Computed values

[DFT-HSE06] ordered Cd0.75Zn0.25O (P-43m), biaxially strained by +1% in the (110) plane: calculated smallest direct gap = 1.197 eV, energy relative to the unstrained cell = 1.433 meV/atom, mean in-plane stress, positive in tension = 1.535 GPa [expt.: unstrained Cd0.75Zn0.25O (alloy, Fm-3m): optical gap 2.8 eV]
[r2SCAN0] silver mercury aluminum telluride AgHgAlTe3 (Cm): calculated smallest direct gap = 1.772 eV